{"formula": "GeNb3C3Sn", "sg": "Amm2", "xc": "HSE06", "remark": "without LO-TO splitting", "highest optical phonon frequency at Γ [cm-1]": 650}
{"formula": "Br2H5N", "sg": "Imm2", "xc": "PET-MAD-S 1.6+D3(BJ) (machine-learned potential)", "remark": "without LO-TO splitting", "highest optical phonon frequency at Γ [cm-1]": 3178}
{"formula": "Cu3Zn", "sg": "Fm-3m", "xc": "PBEsol", "remark": "without LO-TO splitting", "highest optical phonon frequency at Γ [cm-1]": 232}
{"formula": "CuHfRh2", "sg": "P4/mmm", "xc": "rev-vdW-DF2", "remark": "without LO-TO splitting", "highest optical phonon frequency at Γ [cm-1]": 207}
{"formula": "In4N3P", "sg": "Cm", "xc": "PBEsol", "remark": "without LO-TO splitting", "highest optical phonon frequency at Γ [cm-1]": 507}
{"formula": "BaPdPt2O6", "sg": "Cmmm", "xc": "GAM", "remark": "without LO-TO splitting", "highest optical phonon frequency at Γ [cm-1]": 546}
{"formula": "BiCaCuTe3", "sg": "P2_1/m", "xc": "PBEsol", "remark": "without LO-TO splitting", "highest optical phonon frequency at Γ [cm-1]": 173}
{"formula": "cubic N4Zr3", "case": "+2% (001) biaxial strain, out-of-plane dimension fixed", "xc": "PET-OMat-S (machine-learned potential)", "remark": "without LO-TO splitting", "highest optical phonon frequency at Γ [cm-1]": 626}
{"formula": "GaAl3PAs3", "sg": "P3m1", "xc": "PBEsol", "remark": "without LO-TO splitting", "highest optical phonon frequency at Γ [cm-1]": 426}
{"formula": "CaLaPdZn2", "sg": "Imm2", "xc": "HSEsol", "remark": "without LO-TO splitting", "highest optical phonon frequency at Γ [cm-1]": 234}
{"formula": "Ni2YZn3", "sg": "P6/mmm", "xc": "PBEsol", "remark": "without LO-TO splitting", "highest optical phonon frequency at Γ [cm-1]": 289}
{"formula": "OSr", "sg": "P4_2/mnm", "xc": "r²SCAN", "remark": "without LO-TO splitting", "highest optical phonon frequency at Γ [cm-1]": 439, "experimental value": "OSr (Fm-3m): highest zone-centre phonon = 227 cm⁻¹ (infrared dielectric response)"}